Tm2FeC4 (space group Ibam, #72); r2SCAN meta-GGA; net moment without 4f moments: 0.00 μB per formula unit
Zr3BBi (space group Cmcm, #63); r2SCAN meta-GGA; plasma frequency: 3.31 eV; rms Fermi velocity: 4.19 ×10⁵ m/s; resistivity times mean free path: 19.5 ×10⁻¹⁶ Ω m²; lowest plasma frequency: 2.90 eV; highest plasma frequency: 4.00 eV; resistivity times mean free path along best axis: 13.6 ×10⁻¹⁶ Ω m²
CGT (space group Cmc21, #36); r²SCAN+rVV10; magnetic moment: 0.00 μB/atom [expt.: CrGeTe3 (layered van der Waals honeycomb, R-3): saturation moment per atom = 0.6 μB (single crystal, 2 K, isothermal magnetization)]
TiNb4Mo (space group P-3m1, #164); r2SCAN meta-GGA; states at the Fermi level per eV per atom of its element (Ti 3d): 1.52; states at the Fermi level per eV per atom of its element (Nb 4d): 1.06; states at the Fermi level per eV per atom of its element (Mo 4d): 0.91
MgIn2GeN4 (space group I-42m, #121); r2SCAN meta-GGA; gap slope with pressure: 29.6 meV/GPa; calculated gap slope with log volume: -4.42 eV; calculated least direct gap slope with log volume: -4.42 eV; hydrostatic bulk modulus: 149 GPa
AgAu7Al2 (space group I4/mmm); r2SCAN meta-GGA; states at the Fermi level: 0.29 per eV per atom
americium(III) arsenate (space group I41/a, #88); r2SCAN meta-GGA; electron density of states mass: 11 m_e; effective density of conduction states at 300 K: 8.8e+20 per cm³; distance to the next conduction band of its spin: 2.09 eV; hole density of states mass: 41 m_e; effective density of valence states at 300 K: 6.5e+21 per cm³; distance to the next valence band of its spin: 0.00 eV
Zr6CON2 (space group R3, #146); r2SCAN meta-GGA; permittivity at 633 nm (ε1): 1.2; permittivity at 633 nm (ε2): 14